spinel Lu2CdS4 / PBE+D3(BJ) (remark: doubtful: it includes the strain energy of another functional's geometry) / formation energy per atom: -1.79 eV atom⁻¹
Y2HfSiO7 in No. 8 / MACE-MPA-0 (machine-learned potential) / formation energy per atom: -3.50 eV atom⁻¹
CsCd4As3 in No. 166 / LDA (remark: doubtful: it includes the strain energy of another functional's geometry) / formation energy per atom: -0.20 eV atom⁻¹
LiSn2Si4 in No. 38 / r2SCAN+rVV10 (remark: doubtful: it includes the strain energy of another functional's geometry) / formation energy per atom: 0.28 eV atom⁻¹
SrSc2ZrO6 in No. 155 / PW91 (remark: doubtful: it includes the strain energy of another functional's geometry) / formation energy per atom: -3.29 eV atom⁻¹
alpha-quartz SiO2 / TPSS (remark: doubtful: it includes the strain energy of another functional's geometry) / formation energy per atom: -2.88 eV atom⁻¹; vs experiment: formation enthalpy = -910.9 kJ/mol, or -3.147 eV/atom (298 K, Kubaschewski thermochemical tables)
LaPb2NbO6 in No. 123 / PBEsol / formation energy per atom: -1.89 eV atom⁻¹
ordered Sn0.4Si0.1Ge0.5 in No. 44 / MACE-MPA-0 (machine-learned potential) / formation energy per atom: 0.07 eV atom⁻¹
Ga3Al2InN6 in No. 157 / PBEsol / formation energy per atom: -0.82 eV atom⁻¹
ordered Hf0.5Ti0.5N in No. 12 / PBEsol / formation energy per atom: -1.87 eV atom⁻¹
ScTaC2 in P63/mmc / PET-OMat-S (machine-learned potential) / formation energy per atom: -0.57 eV atom⁻¹
InGaSeTe in No. 160 / LDA (remark: doubtful: it includes the strain energy of another functional's geometry) / formation energy per atom: -0.33 eV atom⁻¹
ordered Hf0.25Zr0.75O2 in No. 115 / PBEsol / formation energy per atom: -3.57 eV atom⁻¹
GaAl2N3 in No. 8, Cm order with 44% unlike pairs / PBE / formation energy per atom: -1.09 eV atom⁻¹
KMgYH6 in No. 156 / r2SCAN / formation energy per atom: -0.34 eV atom⁻¹
NiPdGe2Co4O8 in No. 12 / PBE / formation energy per atom: -0.93 eV atom⁻¹
Ni2InSb in P21 / LDA / formation energy per atom: 0.04 eV atom⁻¹
NaAgTe in No. 129 / PBE+SOC / formation energy per atom: -0.54 eV atom⁻¹
CuGaCd in Pmmm / LDA / formation energy per atom: 0.02 eV atom⁻¹
CrB-type ThRh / r2SCAN / formation energy per atom: -1.01 eV atom⁻¹; vs experiment: formation enthalpy = -232.6 kJ/mol (orthorhombic, 298 K)
YGaAl2N4 in No. 156 / r2SCAN (remark: doubtful: it includes the strain energy of another functional's geometry) / formation energy per atom: -1.21 eV atom⁻¹
AgLiTa2S6 in No. 65 / r2SCAN / formation energy per atom: -0.81 eV atom⁻¹
SiGe in P3m1 / PW91 (remark: doubtful: it includes the strain energy of another functional's geometry) / formation energy per atom: 0.02 eV atom⁻¹
PdFeZn2 in No. 123 / rVV10 (remark: doubtful: it includes the strain energy of another functional's geometry) / formation energy per atom: -0.19 eV atom⁻¹
TiSiC2 in No. 186 / r2SCAN (remark: doubtful: it includes the strain energy of another functional's geometry) / formation energy per atom: -0.23 eV atom⁻¹
Ga2AlNAs2 in P3m1 / PBE / formation energy per atom: -0.21 eV atom⁻¹
YSc2In2N5 in R3m / r2SCAN / formation energy per atom: -1.24 eV atom⁻¹
Ti2CS2 in No. 139 / PBE (remark: doubtful: it includes the strain energy of another functional's geometry) / formation energy per atom: -0.74 eV atom⁻¹
TaNbV2N4 in Pm / PET-OMat-S (machine-learned potential) / formation energy per atom: -1.16 eV atom⁻¹
cubic Laves phase TaCr2 / MACE-MPA-0 (machine-learned potential) / formation energy per atom: -0.13 eV atom⁻¹; vs experiment: formation enthalpy = -27 kJ/mol (at 298 K, from earlier thermochemical measurements)
GeBi2Sb2Se7 in No. 156 / r2SCAN (remark: doubtful: it includes the strain energy of another functional's geometry) / formation energy per atom: -0.30 eV atom⁻¹
In2NP in No. 156 / PBE / formation energy per atom: 0.10 eV atom⁻¹